Computed values

With r2SCAN+rVV10, we obtain for LiYTe2 (R-3m) a volume per atom of 28.5 Å³ per atom.
Calculations on PdPtSn2 (P-3m1) with DFT-PBEsol (remark: without LO-TO splitting) yield a top zone-centre optical mode of 212 cm⁻¹.
Calculations on cubic potassium metatantalate (under biaxial strain of -3.6% in the (001) plane) with SCAN yield a calculated Eg (direct) of 3.237 eV. Experimentally, unstrained KTaO3 (Pm-3m) has a smallest direct gap of 4.15 eV (295 K, spectroscopic ellipsometry).
With DFT-PBE, we obtain for A15 V3Sb (Pm-3n) (remark: without LO-TO splitting) a top zone-centre optical mode of 266 cm⁻¹.
With DFT (LDA), we obtain for CaF2 (calcium difluoride) (Fm-3m) (under biaxial strain of -1% in the (001) plane) a directionally averaged hole effective mass (harmonic mean) of 1.845 mₑ.
Calculations on SnSiC2 (P-4m2) with PET-OMAD-S (machine-learned potential) yield a volume per atom of 12.9 Å³ per atom.
With PET-OMat-S+D3(BJ) (machine-learned potential), we obtain for Ga2AlBN4 (P-42m) a Hill-averaged shear modulus GH of 141.2 GPa, a Young's modulus E in the Hill approximation of 348.7 GPa, an elastic tensor component C11 of 358.2 GPa, an elastic tensor component C12 of 149.6 GPa, an elastic tensor component C13 of 157.9 GPa and an elastic tensor component C33 of 322.0 GPa.
Calculations on magnesite (magnesium carbonate) (R-3c) (under biaxial strain of -0.5% in the (0001) plane) with DFT-PBEsol yield a (0001) out-of-plane strain of 0.415 %.
Calculations on rock-salt ZrN (Fm-3m) with DFT (LDA) (remark: without LO-TO splitting) yield a top zone-centre optical mode of 514 cm⁻¹.
With DFT-PBEsol, we obtain for TaVSi (P3m1) (remark: without LO-TO splitting) a top zone-centre optical mode of 412 cm⁻¹.
With GW (G₀W₀@PBE), we obtain for hexagonal diamond elemental silicon (P6_3/mmc) (pressure: 8 GPa) a calculated bandgap energy of 0.73 eV. In experiments on Si (4-layer polytype, P63/mmc) at ambient pressure, the band gap is 1.2 eV (optical transmission).
With DFT-PBEsol, we obtain for SrBi2O6 (P-31m) a Hill-averaged shear modulus GH of 35.86 GPa, a Young's modulus E in the Hill approximation of 93.56 GPa, an elastic tensor component C11 of 170.4 GPa, an elastic tensor component C12 of 90.23 GPa and an elastic tensor component C13 of 47.97 GPa.
With DFT-PBEsol, we obtain for LuAu2 (I4/mmm) (in the unit cell of ScAu2) a K0 of 185 GPa.
Calculations on magnesium aluminium oxide spinel (Fd-3m) (under biaxial strain of -1.5% in the (001) plane) with DFT (LDA) yield a CBM effective mass of 0.38 mₑ.
With PET-OMAD-S (machine-learned potential), we obtain for face-centered cubic metallic silver a Hill-averaged shear modulus GH of 40.63 GPa, a Young's modulus E in the Hill approximation of 108.8 GPa, an elastic tensor component C11 of 148.2 GPa, an elastic tensor component C12 of 94.62 GPa, an elastic tensor component C44 of 53.72 GPa and a Hill-averaged Poisson ratio of 0.339. As measured, it has a shear modulus of 30.3 GPa (fcc), a Young's modulus of 83 GPa (polycrystal, annealed, commercial purity), a C11 of 122 GPa (cubic, 298 K), a C12 of 93 GPa (single crystal, 300 K), a C44 of 46 GPa (single crystal, 300 K) and a Poisson's ratio of 0.38 (298 K).
Calculations on TiVC2 (P4/mmm) with DFT (r2SCAN) yield a Debye characteristic temperature from elastic data of 988.4 K.